Calculated properties

| Compound | Space group | Case | Functional | Remark | Result | experiment |
|---|---|---|---|---|---|---|
| tetragonal LaAgF4 | #123 | - | TASK | - | computed minimum vertical band gap 4.735 eV | - |
| C5FeO5 | C2/c | -1% biaxial strain in the (001) plane | evGW0@r2SCAN | - | computed electronic band gap 6.77 eV | - |
| trigonal Sr6Pt2Au | #162 | - | PBEsol | - | V/N 37.4 Å^3/atom | - |
| wurtzite LiBr | P63mc | at 4.5 GPa | GW (G₀W₀@PBE) | - | computed electronic band gap 7.70 eV | LiBr (NaCl structure, Fm-3m) at ambient pressure: band gap 7.6 eV |
| tetragonal ThFe2Si2 | #139 | uniaxial strain ε = -3.6% along [100] | PET-OMat-S (machine-learned potential) | - | lowest Γ-point phonon frequency excluding acoustic modes (imaginary reported as negative) 130.1 cm^-1 | - |
| BeHgSi2N4 | C222 | - | PET-MAD-S 1.6 (machine-learned potential) | without LO-TO splitting | maximum zone-center phonon frequency (no LO-TO splitting) 1232 cm^-1 | - |
| Hf2ZrSn2Se10 | P-3m1 | - | HSE06+D3(BJ) | - | computed electronic band gap 1.09 eV | - |
| trigonal Al6NP4As | #156 | - | GFN1-xTB (tight binding) | - | lowest Γ-point phonon frequency excluding acoustic modes (imaginary reported as negative) 45.30 cm^-1 | - |
| orthorhombic MgSc3O | #63 | - | SevenNet-0 (machine-learned potential) | doubtful: it relaxed to a cell whose proportions differ from the given one's by over 8% | bulk elastic modulus 92 GPa | - |
| tetragonal europium hydride chloride | #129 | +1% [110] uniaxial strain, lateral dimensions fixed | PBEsol | - | mean NN distance 2.580 Å; d_min(Eu–first shell) 2.397 Å; distance from Eu to its farthest first-shell neighbor 2.397 Å | - |
| Pt5Cu7 | Cm | - | vdW-DF-C09 | - | computed electronic band gap 0.00 eV | - |
| rhombohedral ZrTeHI | #160 | - | r2SCAN+D3(BJ) | - | C13 8.33 GPa; C33 40.10 GPa; C44 10.15 GPa; Poisson's ratio (Hill) 0.238 | - |
| cubic Zn3PbTe4 | #221 | - | vdW-DF2 | - | V/N 31.4 Å^3/atom | - |
| Zr4PtSi4 | C2/m | - | OFR2 | doubtful: it includes the strain energy of another functional's geometry | E_f -1.01 eV per atom | - |
| V2O5 | C2/c | on the lattice of Ta2O5 | sX-LDA | - | computed minimum vertical band gap 2.738 eV | unstrained V2O5 (Pmmn): smallest direct gap 2.3 eV (powder, diffuse reflectance) |
| hexagonal SrSi4O9 | #188 | - | rigid-ion Morse (force field) | - | C44 4.63 GPa; Poisson's ratio (Hill) 0.396; longitudinal acoustic velocity (polycrystalline average) 6.961 km/s; vt (polycrystal) 2.888 km/s; Debye temperature derived from elastic moduli 417.5 K | - |